Computed values

PBEsol run on SnSe (I4/m), at 3 GPa finished: cell volume per atom = 28.0 Å³/atom; vs observed: SnSe (Fm-3m) at ambient pressure: volume 27.27 Å³/atom (diffraction)
r2SCAN run on Pd3Pt3Rh2 (C222) finished: cell volume per atom = 14.8 Å³/atom
r²SCAN+D3(BJ)+SOC run on Ba2HgPt3Sn4 (P-4m2) finished: cell volume per atom = 24.6 Å³/atom
HSE06 run on Br2HfI4In2 (C2/m), +3% biaxial strain in the (100) plane finished: cell volume per atom = 41.7 Å³/atom
PET-MAD-S 1.6 (machine-learned potential) run on Au4Ba2BiCa2Sb3 (Cm) finished: cell volume per atom = 28.7 Å³/atom
PBEsol run on Pt2S2SeTe (P21/m) finished: cell volume per atom = 20.2 Å³/atom
PET-OMat-S (machine-learned potential) run on Al6Co2NiRh2Ru (Pmm2) finished: cell volume per atom = 12.7 Å³/atom
PBEsol+U run on CuF2 (P42/mnm) finished: cell volume per atom = 11.2 Å³/atom; vs observed: CuF2 (P21/c): volume 11.45 Å³/atom (diffraction)
r2SCAN run on O4TaTi (I-4m2), -0.8% biaxial strain in the (001) plane finished: cell volume per atom = 12.5 Å³/atom
r2SCAN run on Pt4Si5V (P3m1), +0.8% biaxial strain in the (0001) plane finished: cell volume per atom = 16.3 Å³/atom
r2SCAN run on AgO3Se (P21/m) finished: cell volume per atom = 12.4 Å³/atom
HSE12s run on CrMn2AlB4 (Pmmm) finished: cell volume per atom = 8.1 Å³/atom
PET-MAD-S 1.6+D3(BJ) (machine-learned potential) run on GaO6Y3 (Cmc21), +0.8% uniaxial strain along [100] finished: cell volume per atom = 13.2 Å³/atom
PBEsol run on Al3In3Rh2 (Pmc21), at 4 GPa finished: cell volume per atom = 17.4 Å³/atom
r²SCAN+D3(BJ) run on C4H8N3O4P (P1) finished: cell volume per atom = 9.3 Å³/atom; vs observed: volume 9.61 Å³/atom (293 K, diffraction)
PET-MAD-S 1.6 (machine-learned potential) run on Ga8GeO4Si3 (C2), -3% biaxial strain in the (100) plane finished: cell volume per atom = 16.1 Å³/atom